First-principles data

Crystal; Symmetry; Case; Method; Remark; Magnetic moment per atom [μ_B/atom]; experimental value
intermetallic RuIrCo₂; P4/mmm, no. 123; using the TaIrCo₂ cell parameters; GGA-PBEsol; -; 0.49; -
Co3Cu3Sn2; Pmm2; +1.2% uniaxial strain along [100]; GGA-PBE; -; 0.33; -
vanadium ruthenium nickel silicide VRuNiSi; I4̄m2, no. 119; at 16 GPa; GGA-PBE; -; 0.31; -
VO₂ (vanadium dioxide); Pmc2₁, no. 26; -; revTPSS; not the ground state; 0.00; -
magnesium chromium silicide Mg₃Cr₂Si; Fd3̄m, no. 227; -; GGA-PBE; -; 0.78; -
LiFeS₂O₈; C2/m, no. 12; (100)-plane biaxial strain: -1.5%; GGA-PBEsol; -; 0.42; -
MnSb₂F₁₂; -; 2D sheet, uniaxially strained in-plane by +1.5%, normal to a shortest lattice vector, remaining dimensions unchanged; r2SCAN+rVV10; -; 0.33; -
intermetallic MnZn₃; Pm3̄m, no. 221; -; PW91; not the ground state; 0.66; -
intermetallic Co₇AuIn₄; P2/m, no. 10; -; r²SCAN; -; 0.83; -
intermetallic MnFe₃; P4/mmm, no. 123; -; optB88-vdW; -; 1.77; -
magnesium iron boride Mg₂FeB₆; C2/m, no. 12; -; r²SCAN; -; 0.30; -
strontium molybdenum vanadium oxide Sr₄MoVO₈; Cmmm, no. 65; -; PBE+U; -; 0.21; -
intermetallic Ta₃NbCo₈; R3m, no. 160; in the ferromagnetic phase; LAK; -; 1.14; -
TiPbPBr; -; 2D sheet; LDA; -; 0.00; -
Co₈Si₃Ge; Pm, no. 6; in the ferromagnetic phase; GGA-PBEsol; -; 0.17; -
Ba3Cr2O5F2; I4/mmm; -; r²SCAN; -; 0.00; -
scandium iron bismuth oxide Sc₂FeBiO₆; R3, no. 146; -; GGA-PBE; -; 0.50; -
europium cobalt germanide EuCo₉Ge₂; I4₁/amd, no. 141; -; PBE+U; -; 0.32; -
intermetallic Fe₅CoNi₄; C2/m, no. 12; sheared by +6.75% between the [010] and [001] axes; GGA-PBE; -; 1.71; -
TiBiFe2O6; R3; -; r²SCAN; -; 0.00; -
FeCl3; -; sheet; PW91; not the ground state; 1.24; -
Sr2CuWO6; Fm-3m; -; GGA-PBE; -; 0.10; -
magnesium manganese gallium arsenide MgMnGa₂As₂; Pnma, no. 62; -; GGA-PBE; -; 0.00; -
Eu3Pd5Si; Imma; -; PBE+U; -; 2.39; -
Fe₄AsPCl₂; P4mm, no. 99; in the ferromagnetic phase; vdW-DF-cx; -; 1.12; -
gold cobalt selenide AuCoSe₂; Amm2, no. 38; -; GGA-PBE; -; 0.51; -
MnC₂O₆; P2₁/c, no. 14; -; PBE+D3(BJ); -; 0.33; -
intermetallic TaMn₃Zn₄; Cmmm, no. 65; -; AM05; -; 0.99; -
vanadium iron cobalt germanide VFeCoGe; F4̄3m, no. 216; -; GGA-PBE; -; 0.49; VFeCoGe (alloy, Im-3m): saturation moment per atom = 0.4481 μB (100 K, magnetization isotherm to 3 T)
lanthanum ruthenium aluminum oxide La₂RuAlO₆; P4/mmm, no. 123; at 2.5 GPa; GGA-PBEsol; doubtful; 0.02; -
ZnCrF6; R-3; -; GGA-PBE; -; 0.25; -
intermetallic Fe₅Co₆Pt₂Cu; P4mm, no. 99; -; optB88-vdW; -; 1.73; -